DFT results

When CdSiF₆ (space group R3̄) (+2% (101̄0) biaxial strain) is calculated with PBEsol (remark: without LO-TO splitting), the maximum zone-center phonon frequency (no LO-TO splitting) is 687 1/cm.
When Cu2AlSi2 (space group P-3m1) is calculated with MACE-MPA-0 (machine-learned potential) (remark: without LO-TO splitting), the maximum zone-center phonon frequency (no LO-TO splitting) is 267 1/cm.
We ran r2SCAN on SrNbP₂O₈ (space group C2/m) (remark: without LO-TO splitting) and found that its maximum zone-center phonon frequency (no LO-TO splitting) is 1198 1/cm.
When ZrNi₂Si₂ (space group I4/mmm) is calculated with r2SCAN (remark: without LO-TO splitting), the maximum zone-center phonon frequency (no LO-TO splitting) is 492 1/cm.
When BaNiBr₆ (space group R3̄m) is calculated with HSE06 (remark: without LO-TO splitting), the maximum zone-center phonon frequency (no LO-TO splitting) is 284 1/cm.
We ran r2SCAN on Sr₂CaRuO₆ (space group I4/m) (remark: without LO-TO splitting) and found that its maximum zone-center phonon frequency (no LO-TO splitting) is 753 1/cm.
We ran PET-OMat-S (machine-learned potential) on ZrRuIrAl (space group F-43m) (remark: without LO-TO splitting) and found that its maximum zone-center phonon frequency (no LO-TO splitting) is 272 1/cm.
When AlPS₃Se (space group P1) (+1.6% (001) biaxial strain) is calculated with r2SCAN (remark: without LO-TO splitting), the maximum zone-center phonon frequency (no LO-TO splitting) is 538 1/cm.
We ran optB88-vdW on SnTeS₄ (space group P2/m) (remark: without LO-TO splitting) and found that its maximum zone-center phonon frequency (no LO-TO splitting) is 306 1/cm.
We ran PET-OMat-S (machine-learned potential) on HfIrCu (space group Cmcm) (-0.8% (010) biaxial strain) (remark: without LO-TO splitting) and found that its maximum zone-center phonon frequency (no LO-TO splitting) is 250 1/cm.
We ran HSE06 on TiMo₂Sb (space group P4₂/mmc) (remark: without LO-TO splitting) and found that its maximum zone-center phonon frequency (no LO-TO splitting) is 354 1/cm.
When Ga₂AlNSb₂ (space group I4̄m2) is calculated with LDA (remark: without LO-TO splitting), the maximum zone-center phonon frequency (no LO-TO splitting) is 528 1/cm.
We ran PBEsol on NiMn (space group R3̄m) (remark: without LO-TO splitting) and found that its maximum zone-center phonon frequency (no LO-TO splitting) is 315 1/cm.
When Ba3SrTa2O9 (space group P-3m1) is calculated with PET-OMat-S (machine-learned potential) (remark: without LO-TO splitting), the maximum zone-center phonon frequency (no LO-TO splitting) is 806 1/cm.
We ran PBEsol on SnPb4Se2Te3 (space group R3m) (remark: without LO-TO splitting) and found that its maximum zone-center phonon frequency (no LO-TO splitting) is 138 1/cm.
We ran SevenNet-l3i5+D3(BJ) (machine-learned potential) on ordered In₀.₅Ga₀.₅S (space group R3m) (remark: without LO-TO splitting) and found that its maximum zone-center phonon frequency (no LO-TO splitting) is 310 1/cm.
When ScSbNi2O6 (space group R3) (-0.5% biaxial strain in the (11-20) plane) is calculated with r2SCAN (remark: not the ground state; without LO-TO splitting), the maximum zone-center phonon frequency (no LO-TO splitting) is 709 1/cm. As measured, unstrained ScSbNi2O6 (R3) has a highest zone-centre phonon of 723 cm⁻¹ (polycrystal, unpolarised Raman).
We ran r2SCAN on GaAl₂Sb₃ (space group P3m1) (remark: without LO-TO splitting) and found that its maximum zone-center phonon frequency (no LO-TO splitting) is 328 1/cm.
We ran r2SCAN on NaPtPS₄ (space group I4/mcm) (remark: without LO-TO splitting) and found that its maximum zone-center phonon frequency (no LO-TO splitting) is 578 1/cm.
When HfIrCuAl (space group F-43m) is calculated with PBEsol (remark: without LO-TO splitting), the maximum zone-center phonon frequency (no LO-TO splitting) is 261 1/cm.
We ran PBEsol on ordered In₁.₂₅Ga₀.₂₅Al₀.₅O₃ (space group P1) (+1% (100) biaxial strain) (remark: without LO-TO splitting) and found that its maximum zone-center phonon frequency (no LO-TO splitting) is 687 1/cm.
We ran r2SCAN on ordered Mg₀.₅Zn₀.₅S₀.₅Se₀.₅ (space group P6₃mc) (remark: without LO-TO splitting) and found that its maximum zone-center phonon frequency (no LO-TO splitting) is 365 1/cm.
We ran r2SCAN+D3(BJ) on Ge₃SeS₅ (space group R3) (with the lattice vectors of Pt₃SeS₅) (remark: without LO-TO splitting) and found that its maximum zone-center phonon frequency (no LO-TO splitting) is 350 1/cm.
We ran r2SCAN on MgHfIrRh (space group F4̄3m) (remark: without LO-TO splitting) and found that its maximum zone-center phonon frequency (no LO-TO splitting) is 304 1/cm.
When Y₅Pb₂O₁₂ (space group C2/m) (with the lattice vectors of Y₅Ge₂O₁₂) is calculated with MACE-MPA-0 (machine-learned potential) (remark: without LO-TO splitting), the maximum zone-center phonon frequency (no LO-TO splitting) is 696 1/cm.
We ran PBEsol on Sr2HfS4 (space group Pbam) (-1% uniaxial strain along [010]) (remark: without LO-TO splitting) and found that its maximum zone-center phonon frequency (no LO-TO splitting) is 331 1/cm.
We ran PET-OMat-S (machine-learned potential) on IrAlF₆ (space group R3̄) (remark: without LO-TO splitting) and found that its maximum zone-center phonon frequency (no LO-TO splitting) is 641 1/cm.
We ran PBEsol on Ca₂N₂F (space group C2/c) (-1% (001) biaxial strain) (remark: without LO-TO splitting) and found that its maximum zone-center phonon frequency (no LO-TO splitting) is 1279 1/cm.
When rock salt indium monoarsenide (space group Fm3̄m) (uniaxial strain ε = -1.5% along [110]) is calculated with GFN1-xTB (tight binding) (remark: without LO-TO splitting), the maximum zone-center phonon frequency (no LO-TO splitting) is 210 1/cm. In the lab, unstrained InAs (zincblende, F-43m) shows a highest zone-centre phonon of 217.4 cm⁻¹ (300 K, polarized micro-Raman).
When Ti₂Mo₂C₃ (space group C2/m) (+1.5% (001) biaxial strain) is calculated with r2SCAN (remark: without LO-TO splitting), the maximum zone-center phonon frequency (no LO-TO splitting) is 720 1/cm.
When ordered Cd₁.₅Zn₀.₅SnO₃ (space group C2) is calculated with MACE-MPA-0 (machine-learned potential) (remark: without LO-TO splitting), the maximum zone-center phonon frequency (no LO-TO splitting) is 493 1/cm.
When LiCu₂BiS₄ (space group I4̄2m) (-1.5% (001) biaxial strain) is calculated with r2SCAN (remark: without LO-TO splitting), the maximum zone-center phonon frequency (no LO-TO splitting) is 424 1/cm.